Calculated properties

We ran DFT-PBEsol on the CaBe2Ge2-type LaIr₂Si₂ (100) surface (8.4 Å thick) and found that its mean distance to the nearest neighbour is 2.530 Å, its distance between the film's outermost nuclei is 6.360 Å and its shortest distance between two atoms is 2.348 Å.

When Al₅InWO₁₂ (aluminum indium tungsten oxide) (space group P1) is calculated with DFT-PBE, the formation energy is -2.5 eV per atom.

When the (11-20) surface of Fe₅Ni intermetallic (space group R-3m) (3.9 Å thick) is calculated with DFT-PBE, the surface energy is 1.3 J/m².

In the lab, bulk TiO2 (anatase, I41/amd) shows a smallest direct gap of 3.98 eV (experiment quoted from earlier work). When the (010) surface of titanium dioxide (TiO₂) (space group Pnma) (7.5 Å thick) is calculated with HSE03, the theoretical smallest direct gap is 4.481 eV.

We ran SevenNet-0 (machine-learned potential) on a neutral nitrogen vacancy (site 1 of 6) in ScGa₃Al₂N₆ (scandium gallium aluminum nitride) (space group Cm) (relative to the pure elements, supercell of 36 atoms) and found that its formation energy is 4.5 eV.

We ran DFT-PBEsol on the (11-20) surface of MgBe2As2 (space group P-3m1) (11.3 Å film) and found that its electron affinity is 3.8 eV.

We ran DFT (LDA) on the GeSi₃C₃Sn (11-20) surface (space group P3m1) (8.3 Å thick) and found that its electron affinity is 4.5 eV.

When a (100)-oriented slab of Y₂AlSnGe₂ (yttrium aluminum tin germanide) (≈10-Å-thick layer with the outermost Y substituted by La, indices in the ordered crystal's lattice basis) is calculated with DFT-PBE (remark: doubtful), the density of states within about 0.2 eV of the Fermi level is 0.508 states/eV per atom.

When the Si₂CGe (100) surface (space group Pmn2₁) (8.6 Å thick) is calculated with DFT-PBE, the electron affinity is 4.4 eV.

When a neutral O vacancy (next to 1 Cu, 2 Ga and 1 In) in Cu2InGaO4 (space group Pmma) (32-atom cell) is calculated with DFT-r2SCAN, the mean outward shift of the defect site's first shell of neighbours is -0.078 Å and the largest shift of a host atom is 0.800 Å.

We ran DFT-PBEsol on GaAlN₂ (gallium aluminum nitride) (space group P3m1) and found that its lattice constant a is 3.147 Å and its lattice constant c is 5.096 Å.

We ran rev-vdW-DF2 on an isolated sheet of Mo₂S₃Se (space group Pm) (layer count 2) and found that its mean electron effective mass is 0.58 electron masses.

When the (100) surface of Hf₄PtCd intermetallic (space group C2/m) (5.8 Å thick) is calculated with DFT-PBEsol, the density of states within about 0.2 eV of the Fermi level is 2.108 states/eV per atom.

We ran DFT-PBE on Ta3Nb2VAsP5 (space group Cm) and found that its density of states within about 0.4 eV of the Fermi level is 0.261 states/eV per atom.

Experiment gives NbN (P-6m2) a volume of 10.44 Å³/atom (diffraction). We ran PET-OMAD-S (machine-learned potential) on WC-type niobium nitride (space group P-6m2) and found that its volume is 11 Å³ per atom.

We ran DFT-PBEsol on the Zn₂STe (11-20) surface (space group P3m1) (6.1 Å thick) and found that its mean distance to the nearest neighbour is 2.349 Å, its distance between the film's outermost nuclei is 4.678 Å and its shortest distance between two atoms is 2.244 Å.

When BaSr₂Ti₃O₉ (barium strontium titanium oxide) (space group P-3m1) is calculated with DFT-r2SCAN, the mean electron effective mass is 0.62 electron masses.

When a neutral magnesium vacancy in CdI2-type magnesium bromide (biaxially strained by -0.5% in the (0001) plane, supercell of 27 atoms, bromine-rich) is calculated with PBEsol+D3 (remark: doubtful: it includes the strain energy of another functional's geometry), the formation energy is 0.7 eV.

We ran r2SCAN+rVV10 on a neutral tantalum antisite on the niobium site in HfTa₂NbC₄ (hafnium tantalum niobium carbide) (space group Cmmm) (32-site supercell) and found that its density of states within about 0.4 eV of the Fermi level is 0.285 states/eV per atom.

We ran DFT-PBE on RhCuAl₄ intermetallic (space group I422) and found that its density of states within about 0.4 eV of the Fermi level is 0.415 states/eV per atom.

We ran PW91 on the (010) surface of PtNiGe2 (space group Pmn21) (16.7 Å film) (remark: doubtful: it includes the strain energy of another functional's geometry) and found that its surface energy is 1.5 J/m².

When the (010) surface of Zn4SSeTe2 (space group Cm) (10.4 Å film) is calculated with HSE06@PBE, the electron affinity is 3.5 eV.

When the (11-20) surface of RuIr intermetallic (space group P-6m2) (5.5 Å thick) is calculated with rVV10, the work function is 5.0 eV.

We ran DFT-PBE on chlorine at the carbon position in a sheet of YCI (25% Cl substitution) and found that its height between the outermost atoms is 7.223 Å, its mean distance from the doped site to its nearest neighbour is 1.980 Å and its change in area per atom is 5.494 %.

We ran optB88-vdW on the TaNbAsP (100) surface (space group Imm2) (5.0 Å thick) and found that its work function is 4.9 eV.

We ran PET-OMAD-S+D3(BJ) (machine-learned potential) on ZrTiSeS5 (space group Pm) and found that its shear modulus (Hill average) is 25.30 GPa, its Young's modulus (Hill average) is 65.01 GPa and its Poisson's ratio (Hill average) is 0.285.

When ZnO (P63mc) is measured, the volume is 11.90 Å³/atom (298 K, diffraction). We ran PW91 on ZnO (space group P42/mnm) and found that its volume is 13 Å³ per atom.

We ran r2SCAN+D3(BJ) on an isolated sheet of alpha-titanium trichloride (space group R-3) (1 layer thick) and found that its net magnetic moment is 0.2 μB per atom.

We ran HSE06+D3(BJ) on the (11-20) surface of GdInN₂ (gadolinium indium nitride) (space group R-3m) (7.0 Å thick) and found that its net magnetic moment is 1.8 μB per atom.

We ran DFT-PBEsol on a neutral iridium self-interstitial in fcc iridium (space group Fm-3m) (27-site supercell) and found that its density of states within about 0.4 eV of the Fermi level is 0.912 states/eV per atom.

When bulk CdCl2 (R-3m) is measured, the band gap is 6.4 eV (single crystal, near-normal-incidence reflectance). When an isolated sheet of cadmium chloride (CdCl₂) (space group R-3m) (layer count 4) is calculated with DFT (LDA), the theoretical smallest direct gap is 3.290 eV.

When the (010) surface of Hf₂NbTi₂C₅ (hafnium niobium titanium carbide) (space group Imm2) (4.5 Å thick) is calculated with MACE-MPA-0 (machine-learned potential), the surface energy is 2.0 J/m².